rev-vdW-DF2 run on TiMoS2Te2 [P3m1] finished: mean density of states in a window of roughly ±0.4 eV centred on E_F = 0.441 states/eV per atom
PBEsol run on Ba2TiSnO6 [Fm-3m] finished: BaTiO3–BaSnO3 mixing energy (Pm-3m endmembers as reference) = -9.563 meV atom⁻¹
PBE run on WMoC2S2 [Cm], (010) facet, 3.7 Å film finished: electron work function = 5.22 eV
r2SCAN run on RuB2 [Pmmn], neutral Ru vacancy, 24-atom cell, B-rich finished: defect formation enthalpy ΔH_f = 3.34 eV
PBEsol run on Al6PAs2Sb3 [P3m1], neutral Al-on-Sb antisite (site 1 of 3), 48-atom cell finished: average nearest-neighbor outward relaxation at the defect site = -0.064 angstrom, displacement d_max of the most displaced host atom = 0.128 angstrom
PBEsol run on ordered In0.25Ga0.75As [Cm], (010) facet, 10.2 Å film finished: conduction band minimum below the vacuum level = 4.00 eV
r2SCAN run on CuAl3 [C2/m], silicon incorporated on the aluminum sublattice (Si_Al) (next to 8 Al and 4 Cu), 1 in 27 (remark: doubtful: it includes the strain energy of another functional's geometry) finished: energy of substitution = 0.60 eV
PBE run on CoCu [R-3m], (11-20) facet, 7.5 Å film finished: mean nearest-neighbour (NN) spacing = 2.413 angstrom, vertical distance between the film's topmost and bottommost nuclei = 6.269 angstrom, separation of the closest pair of atoms = 2.338 angstrom
PBE+D3 run on MgCdSn2O6 [R3], neutral magnesium vacancy (V_Mg), 40-atom cell, from the pure elements (remark: doubtful: it includes the strain energy of another functional's geometry) finished: defect formation enthalpy ΔH_f = 9.22 eV
PBE run on carbon [Fd-3m], (111) facet, 22.7 Å film, hydrogen-capped finished: conduction band minimum below the vacuum level = 0.83 eV
PBEsol run on In2CTe [R3m], (11-20) surface, 3.9 Å film finished: calculated smallest valence-to-conduction band gap at the same k-point = 1.271 eV
optB86b-vdW run on Ge4Si3C [P3m1], neutral Si vacancy (site 1 of 3), 32-atom cell, from the pure elements (remark: doubtful: it includes the strain energy of another functional's geometry) finished: defect formation enthalpy ΔH_f = 1.74 eV
PET-OMat-S (machine-learned potential) run on Li8Na4Hg3Pb [Pm-3m] finished: polycrystalline shear modulus in the Voigt-Reuss-Hill approximation = 8.41 GPa, VRH Young's modulus = 22.15 GPa, max. Γ phonon freq. (computed cell) = 296.4 cm-1, Li2NaPb–Li2NaHg mixing energy (Fm-3m endmembers as reference) = 6.006 meV atom⁻¹, Poisson's ratio (Voigt–Reuss–Hill average) = 0.317, longitudinal wave velocity of the polycrystalline aggregate = 2.575 km s⁻¹
MACE-MPA-0 (machine-learned potential) run on rock-salt ScN [Fm-3m] finished: bulk modulus B = 191 GPa [lab value: bulk modulus 221 GPa (powder, synchrotron XRD in a diamond anvil cell to 53.9 GPa)]
RPBE run on Sc2TaNbO8 [P2] finished: cell volume per atom = 12.2 Å^3/atom
PBEsol run on ordered Hf0.5Ti0.5C [P4/mmm], (110) facet, 8.9 Å film finished: mean nearest-neighbour (NN) spacing = 2.175 angstrom, vertical distance between the film's topmost and bottommost nuclei = 6.828 angstrom, separation of the closest pair of atoms = 2.073 angstrom